Computed values

FeNiB (space group Ima2, no. 46), uniaxially strained by +2.4% along [010] by GGA-PBEsol → net spin moment 0.71 Bohr magnetons per atom
beta-manganese pyrovanadate (space group C2/m, no. 12) by PBE+U → net spin moment 0.91 Bohr magnetons per atom
MnTe (manganese telluride) (space group P6₃/mmc, no. 194), -1.2% equibiaxial strain in (0001) by WC → net spin moment 0.87 Bohr magnetons per atom
VSe₂ (vanadium diselenide), 2D sheet, in-plane ε_xx = ε_yy = +0.8% by GGA-PBEsol (remark: not the ground state; doubtful) → net spin moment 0.10 Bohr magnetons per atom
WV₂ReS₈ (space group P6̄m2, no. 187), keeping the WMo₂ReS₈ lattice by PBE+D3(BJ) (remark: doubtful) → net spin moment 0.15 Bohr magnetons per atom
Mg₂EuCu₉ (space group P6₃/mmc, no. 194) by PBE+U → net spin moment 0.00 Bohr magnetons per atom
BVSe₄ (space group Cmmm, no. 65), under 15 GPa pressure by GGA-PBE → net spin moment 0.06 Bohr magnetons per atom
MnP-type iron arsenide, -0.75% equibiaxial strain in (100) by GGA-PBEsol → net spin moment 0.00 Bohr magnetons per atom
CrI₃ (chromium triiodide), 2D sheet by PW91 → net spin moment 0.75 Bohr magnetons per atom
MnCoFe₂ (space group C2/m, no. 12), +3.38% shear deformation between [100] and [010] by LDA → net spin moment 0.00 Bohr magnetons per atom
Fe₃RhN (space group Pm3̄m, no. 221) by GGA-PBE (remark: doubtful: the result may owe much to the strain of another method's geometry) → net spin moment 1.43 Bohr magnetons per atom; vs measured: saturation moment per atom 1.66 μB (powder, saturation magnetisation)
CdCoTe₂ (space group P4̄m2, no. 115) by mBJ → net spin moment 0.00 Bohr magnetons per atom
VSnS₄ (space group P2/m, no. 10) by r2SCAN+D3(BJ)-ATM → net spin moment 0.17 Bohr magnetons per atom
TiCrCl₆, 2D sheet by r²SCAN → net spin moment 0.50 Bohr magnetons per atom
Bi₂CoAlO₆ (space group Pmm2, no. 25) by rev-vdW-DF2 (remark: not the ground state) → net spin moment 0.40 Bohr magnetons per atom
Fe₂RhCo (space group P4/mmm, no. 123), +3.38% shear deformation between [100] and [001] by vdW-DF-C09 → net spin moment 2.13 Bohr magnetons per atom
Sc5FeN6 (space group P-3m1) by GGA-PBEsol (remark: doubtful) → net spin moment 0.00 Bohr magnetons per atom
VTe₂ (vanadium ditelluride), 2D sheet, keeping the MoTe₂ lattice by RPBE → net spin moment 0.33 Bohr magnetons per atom
AuCoSnF₇ (space group Cmcm, no. 63) by PBE+U → net spin moment 0.00 Bohr magnetons per atom
Ca₃MnReO₇ (space group I4mm, no. 107) by GGA-PBEsol (remark: doubtful) → net spin moment 0.25 Bohr magnetons per atom
Co₃Cu₄Pt (space group P3m1, no. 156) by GGA-PBEsol → net spin moment 0.60 Bohr magnetons per atom
VO₂ (vanadium dioxide) (space group I4₁/amd, no. 141), keeping the HfO₂ lattice by GGA-PBE → net spin moment 0.33 Bohr magnetons per atom
Nb₂MnSi₆ (space group C222, no. 21), +2% equibiaxial strain in (001) by LDA → net spin moment 0.09 Bohr magnetons per atom
Cr₂HfTiN₄ (space group P2/m, no. 10), +1.2% shear deformation between [100] and [010] by WC → net spin moment 0.51 Bohr magnetons per atom
Ba₃RhCrO₆ (space group R3̄c, no. 167) by PBE+U → net spin moment 0.00 Bohr magnetons per atom
CuFePt2F12 (space group P-1), -1.5% uniaxial strain along [100] by GGA-PBEsol → net spin moment 0.31 Bohr magnetons per atom
VS₂ (vanadium disulfide) (space group Pa3̄, no. 205) by PBE+D3(BJ) → net spin moment 1.00 Bohr magnetons per atom
MnNiGeSn (space group F-43m) by MS2 → net spin moment 1.13 Bohr magnetons per atom
MnCo₂Pd₅ (space group Pm, no. 6) by GGA-PBE → net spin moment 1.13 Bohr magnetons per atom
Co₃Ir (space group P4/mmm, no. 123), keeping the Co₃Cu lattice by vdW-DF-cx → net spin moment 0.92 Bohr magnetons per atom
TlMnTaO₄ (space group P4₃22, no. 95) by PBE+U → net spin moment 0.00 Bohr magnetons per atom
FeCrSiGe (space group P21) by GGA-PBEsol → net spin moment 0.33 Bohr magnetons per atom